NbVI6 (P-31m, trigonal)
functional: r2SCAN+D3(BJ)
atomic volume: 36.0 Å³ per atom

CdHg2ZnS4 (P3m1, trigonal)
functional: optPBE-vdW
remark: without LO-TO splitting
ω_max(Γ): 299 cm-1

GeHfO3 (P4mm, tetragonal)
functional: DFT (PBEsol)
remark: doubtful: two programs disagree under PBEsol
optical constant n at 193 nm: 2.169

BaW7O9 (P4/mmm, tetragonal)
functional: BEEF-vdW
remark: doubtful: it includes the strain energy of another functional's geometry
formation energy: -1.45 eV per atom

Sc2FeGaC (P4/mmm, tetragonal)
functional: PBEsol+SOC
N(E) within ~0.2 eV of EF: 0.634 states/eV per atom

PoBiBr (P3m1, trigonal)
functional: rev-vdW-DF2
k at 193 nm: 0.887

NaPrRuH6 (F-43m, cubic)
functional: SevenNet-0 (machine-learned potential)
atomic volume: 10.5 Å³ per atom

BaLaMn2S5 (P4/mmm, tetragonal)
functional: MACE-MPA-0 (machine-learned potential)
formation energy: -1.38 eV per atom

ScZr3Cu4 (I4/mmm, tetragonal), I4/mmm chemical order, 42% hetero-pairs
functional: PET-OMat-S (machine-learned potential)
atomic volume: 17.4 Å³ per atom

Ba3In2Bi4 (C2/m, monoclinic), +0.5% strain applied along the [001] axis
functional: PET-OMAD-S (machine-learned potential)
atomic volume: 37.4 Å³ per atom

Na2Zn2GeSn (P-6m2, hexagonal), at the lattice parameters of Sr2Zn2GeSn
functional: HSE06 hybrid DFT
computed Eg: 0.00 eV

Cu3Bi (P63/mmc, hexagonal), at the lattice parameters of Cu3Sn
functional: DFT (PBEsol)
N(E) within ~0.2 eV of EF: 0.266 states/eV per atom

ScAuSn (P-6m2, hexagonal)
functional: DFT (PBEsol)
atomic volume: 20.1 Å³ per atom
expt.: ScAuSn (F-43m): volume 22.04 Å³/atom (diffraction)

SrMgO4 (C2, monoclinic)
functional: r2SCAN meta-GGA
bulk modulus B: 105 GPa

C2N2O6S2 (C2/c, monoclinic)
functional: rVV10
computed minimum vertical band gap: 3.715 eV

Li2CaPbCl6 (R3, rhombohedral), -1.5% strain applied along the [0001] axis
functional: HSE06 hybrid DFT
computed minimum vertical band gap: 5.210 eV
E_strained − E_unstrained: 0.504 meV/atom
uniaxial stress (tension positive): -0.352 GPa

Ba2TiPbO6 (P4/mmm, tetragonal), at the lattice parameters of Ba2TiRuO6
functional: HSE06 hybrid DFT
computed Eg: 1.79 eV

Ni5LiP (P4/mmm, tetragonal)
functional: HSE06 hybrid DFT
computed Eg: 0.00 eV

Sr2ZrTaO6 (I4/m)
functional: TM
N(E) within ~0.2 eV of EF: 0.217 states/eV per atom

C8H8OS2 (P-1), +1.5% biaxial strain in the (001) plane, other dimensions held
functional: GW (G0W0 from r2SCAN)
computed Eg: 4.03 eV

Ti5Nb (Amm2, orthorhombic), -3% strain applied along the [001] axis
functional: r2SCAN meta-GGA
atomic volume: 17.3 Å³ per atom

Ti7Ni (I4/mmm, tetragonal)
functional: MACE-MPA-0 (machine-learned potential)
shear modulus (VRH average): 27.37 GPa
Young's modulus (Voigt–Reuss–Hill average): 76.02 GPa
elastic tensor component C11: 151.4 GPa
elastic tensor component C12: 93.26 GPa
elastic tensor component C13: 102.2 GPa
elastic tensor component C33: 127.5 GPa

Co4Ni3Ag (P-4m2)
functional: MACE-MPA-0 (machine-learned potential)
bulk modulus B: 178 GPa

Cl (Cmce, orthorhombic)
functional: evGW0@r2SCAN
computed Eg: 6.99 eV